Simulation summary

crystal  space group  case  theory  remark  result  expt.
KCN  Pmmn  -  DFT (r2SCAN)  -  bulk elastic modulus 18 GPa  KCN (cubic, Fm-3m): bulk modulus 14.3 GPa (single crystal, 298 K, derived from single-crystal elastic constants)
LuMnO3 (lutetium manganite)  P63cm  -  r²SCAN0  -  calculated energy band gap 3.81 eV  band gap 1.1 eV (single crystal, onset of optical conductivity)
ErAu2  I4/mmm  -  OFR2  -  unit-cell parameter a 3.658 Å; c lattice constant 8.872 Å  a = 3.665, c = 8.932 Å (CaC2 type)
trippkeite (copper(II) metaarsenite)  -  -  B3LYP  -  calculated direct gap Eg^dir 3.52 eV  -
Ruddlesden-Popper Ba2ZrS4  -  -  vdW-DF3-opt2  -  calculated energy band gap 0.56 eV  -
Na2ZnGe2S6  Cc  -  vdW-DF2  -  formation energy -0.79 eV/atom  -
double perovskite Ba2EuSbO6  -  crystal structure from r2SCAN with D4 dispersion  hybrid DFT (HSE06)  on the structure from r²SCAN+D4  optical dielectric constant 3.88  -
orthorhombic gadolinium ferrite  -  -  DFT (r2SCAN)  -  formation energy -2.76 eV/atom  formation enthalpy -1360 kJ/mol (298.15 K, solid-state electrochemical cells and DSC)
B20 iron monogermanide  P213  -  hybrid DFT (HSE06)  in its own antiferromagnetic order  net spin moment 0.00 Bohr magnetons per atom  saturation moment per atom 0.5 μB (B20, bulk, field-saturated helimagnet)
β-AgI  P63mc  -  BLYP  -  calculated energy band gap 1.32 eV  band gap 2.8 eV (wurtzite, 300 K)
hcp rhenium  P63/mmc  -  vdW-DF-cx  -  shear modulus (isotropic average) 184 GPa; tensile modulus (isotropic) 478 GPa; isotropic transverse contraction ratio 0.296; C11 649 GPa; C12 288 GPa; C13 231 GPa  shear modulus 178.6 GPa, Young's modulus 460 GPa (hcp, 293 K, in tension), Poisson's ratio 0.26 (polycrystal, 298 K), C11 616 GPa (hexagonal, single crystal, 298 K), C12 273 GPa (hexagonal, single crystal, 298 K), C13 206 GPa (single crystal, 298 K)
Mn15Si26  I-42d  -  PBE0  -  spin moment of manganese 2.92 μ_B  -
beta-germanium(II) telluride  -  -  r²SCAN+D4  -  formation energy -0.01 eV/atom  GeTe (R3m): formation enthalpy -49.6 kJ/mol, or -0.257 eV per atom (at 298 K)
high-temperature monoclinic Bi2MoO6  -  -  r²SCANh  -  calculated direct gap Eg^dir 3.72 eV  -
T′-neodymium copper oxide  -  -  HSE06+D3  the highest of several in any direction  zone-center LO phonon frequency 636 1/cm  -
InF3  R-3c  -  hybrid DFT (HSE06)  -  calculated energy band gap 6.32 eV  band gap 8.2 eV
1T-titanium(IV) selenide  -  -  AM05  -  unit-cell parameter a 3.470 Å; c lattice constant 6.338 Å  a = 3.53 Å (hexagonal)
Ba2BiInS5  Cmc21  geometry: r2SCAN-rVV10  G₀W₀@r²SCAN  -  calculated energy band gap 2.63 eV  band gap 1.55 eV (UV-vis-NIR optical absorption)
RbBiGeS4  P21/c  -  RPBE  it relaxed far from the starting structure  volume 33.9 A^3/atom  volume 27.41 Å³/atom (153 K, diffraction)
NiAs-type PtSn  P63/mmc  -  r²SCAN0  -  unit-cell parameter a 4.100 Å; c lattice constant 5.451 Å  a = 4.104, c = 5.436 Å (NiAs type, 298 K)
tetragonal WSi2  I4/mmm  -  DFT-PBE  -  c lattice constant 7.866 Å  a = 3.212, c = 7.835 Å (MoSi2 type)
rocksalt thulium(II) telluride  Fm-3m  valence configuration includes 4f  DFT-PBE  -  unit-cell parameter a 6.289 Å  a = 6.35 Å (NaCl structure)
Ca3Ga3TaSi2O14 (calcium tantalum gallium silicate)  P321  -  r²SCANh  -  optical dielectric constant 3.16  -
CsTi3Bi5  P6/mmm  -  LDA, Reuss's bound, as under hydrostatic pressure  -  bulk elastic modulus 25 GPa  -